DFT results

Ir3Rh [Cmmm, #65]
functional: r2SCAN
calculated bandgap: 0.0 eV

hexagonal digallium trisulfide, +2% biaxial (0001) strain at constant perpendicular cell length
functional: DD-r2SCANH
calculated bandgap: 3.5 eV
experiment: unstrained Ga2S3 (Cc): band gap = 2.8 eV

Sc2WN4 [Fddd]
functional: TASK
calculated bandgap: 1.5 eV

tetragonal scheelite bismuth vanadium tetraoxide [I41/a, #88], uniaxial [001] strain of -1%
functional: HSE06
calculated bandgap: 3.3 eV

BeNaP [P-6m2, #187]
functional: PBEsol
calculated bandgap: 0.7 eV

IrNaTe2 [P-3m1, #164]
functional: r2SCANh
calculated bandgap: 1.3 eV

AgNaS [P63/mmc, #194]
functional: r2SCAN
calculated bandgap: 0.5 eV

Cu2ZrS3 [C2/m]
functional: HISS+SOC
calculated bandgap: 1.9 eV

Ba5In [P4/mmm, #123], -1.2% biaxial strain parallel to (100)
functional: TASK
calculated bandgap: 0.0 eV

AlCoMoRh5 [Pmmm, #47]
functional: HSE06
calculated bandgap: 0.0 eV

FeB-type hafnium monosilicide, +1.5% biaxial (100) strain at constant perpendicular cell length
functional: HSE12s
calculated bandgap: 0.0 eV

ordered SrSe0.25Te0.75 [Cmmm, #65]
functional: HSE06
calculated bandgap: 2.5 eV

BaCuGa [P-6m2]
functional: HSE06
calculated bandgap: 0.0 eV

AlDyMgPb2 [P3m1, #156]
functional: HSE06
calculated bandgap: 0.0 eV

Br2Cl4Fr2NaSc [I4/mmm, #139], lattice fixed to that of Fr2AgScBr2Cl4
functional: PBE0
calculated bandgap: 5.8 eV

AsN2SiTi4 [P-6m2, #187], lattice fixed to that of Ti4AuSiN2
functional: HSE12s+SOC
calculated bandgap: 0.0 eV

2H-stannic sulfide, -1.5% biaxial strain parallel to (0001)
functional: HSE06+D3(BJ)
calculated bandgap: 2.3 eV
experiment: unstrained SnS2 (P-3m1): band gap = 2.28 eV (single crystal, 300 K, indirect, XPS and IPES)

N4NbTiW2 [Pmm2, #25]
functional: HSE06
calculated bandgap: 0.0 eV

In2Al5As4Sb3 [R3m]
functional: optB86b-vdW
calculated bandgap: 0.0 eV

MgPbSe2Te2Zn2 [Cm, #8]
functional: r2SCAN
calculated bandgap: 1.5 eV

MgO3Zn2 [P3m1, #156]
functional: r2SCANh
calculated bandgap: 2.7 eV
experiment: MgO3Zn2 (alloy, P63mc): band gap = 3.99 eV (film, optical transmission)

V4W [R-3m]
functional: HSE06
calculated bandgap: 0.0 eV

Si2S3O [C2], +3% biaxial strain in the (010) plane
functional: HSE06
calculated bandgap: 4.5 eV

BaCa3O4 [Cmmm]
functional: DD-r2SCANH
calculated bandgap: 5.3 eV